How well do first-principles methods describe In (I4/mmm)?

Density
- calculated, DFT-PBE: 6.938 g/cm³
- calculated, DFT (r2SCAN): 7.25 g/cm³
- calculated, DFT (LDA): 7.715 g/cm³
- calculated, DFT-PBEsol: 7.452 g/cm³
- measured: 7280 kg/m³, or 7.28 g/cm³ (face-centered tetragonal, 293 K)
- measured: 7.3 g/cm³ (face-centred tetragonal, 293 K)

Resistivity at 300 K
- calculated, DFT (r2SCAN): 10.34 μΩ cm
- calculated, phonons alone in r²SCAN, at 300 K: 10.13 μΩ cm
- calculated, DFT-PBEsol: 7.724 μΩ cm
- measured: 8.8 μΩ cm (293 K)
- measured: 8.4 μΩ cm (293 K)
- measured: 8 μΩ cm (293 K, bulk metal)
- measured: 8.37 μΩ cm (body-centred tetragonal, 293 K)

Poisson's ratio
- calculated, RPBE: 0.436
- calculated, MS2: 0.409
- calculated, optB88-vdW: 0.438
- calculated, DFT (r2SCAN): 0.434
- calculated, optB86b-vdW: 0.408
- calculated, DFT (LDA): 0.428
- calculated, vdW-DF-cx: 0.408
- calculated, vdW-DF3-opt2: 0.41
- calculated, PBE+D3(BJ): 0.448
- calculated, DFT-PBEsol: 0.45
- calculated, rev-vdW-DF2: 0.412
- calculated, DFT-PBE: 0.443
- calculated, rVV10: 0.464
- calculated, WC: 0.464
- measured: 0.45 (298 K)
- measured: 0.46 (298 K)
- measured: 0.4498 (293 K)
- measured: 0.441 (polycrystal, 298 K)

Electron-phonon coupling
- calculated, linear response in r²SCAN: 1.13
- calculated, DFT (r2SCAN): 1.214
- calculated, DFT-PBEsol: 0.926
- measured: 0.834 (fct, tunnelling spectroscopy)
- measured: 0.85 (point-contact (transport-like) lambda, free-electron model, point-contact spectroscopy)
- measured: 0.805 (inversion of superconducting tunnelling spectra)
- measured: 0.81 (empirical, from tunnelling, Tc and specific heat)

C66
- calculated, vdW-DF2: 1.9 GPa
- calculated, DFT (LDA): 7.2 GPa
- calculated, revTPSS: 6.8 GPa
- calculated, DFT-PBEsol: 6.7 GPa
- calculated, DFT-PBE: 3.1 GPa
- calculated, RPBE: 2.8 GPa
- calculated, rev-vdW-DF2: 4.8 GPa
- calculated, SCAN: 9.3 GPa
- calculated, DFT (r2SCAN): 5.9 GPa
- calculated, optB86b-vdW: 5.2 GPa
- calculated, vdW-DF-cx: 6.5 GPa
- calculated, vdW-DF3-opt2: 5 GPa
- calculated, optB88-vdW: 3.7 GPa
- calculated, AM05: 6.6 GPa
- measured: 12.2 GPa (single crystal, 293 K)

C13
- calculated, DFT-PBE: 33.59 GPa
- calculated, PET-OMat-S (machine-learned potential): 31.09 GPa
- calculated, SCAN: 35.8 GPa
- calculated, PET-OMAD-S (machine-learned potential): 38.15 GPa
- calculated, DFT (r2SCAN): 40.51 GPa
- calculated, DFT-PBEsol: 43.09 GPa
- calculated, AM05: 38.6 GPa
- calculated, revTPSS: 41.2 GPa
- calculated, RPBE: 28.58 GPa
- calculated, revPBE: 31.1 GPa
- calculated, DFT (LDA): 46.85 GPa
- calculated, PET-MAD-S 1.6 (machine-learned potential): 35.5 GPa
- calculated, WC: 42.51 GPa
- calculated, r²SCAN+SOC: 39.04 GPa
- measured: 40.5 GPa (single crystal, 293 K)
- measured: 40.4 GPa (tetragonal, single crystal, 300 K, adiabatic)